## ErCrO3 (Pnma)
r2SCAN results
mean atomic volume: 10.7 Å^3/atom
experimental value: volume 10.83 Å³/atom (diffraction)

## CoNb4S8 (P63/mmc)
r2SCAN results
net magnetization: 0.00 Bohr magnetons per atom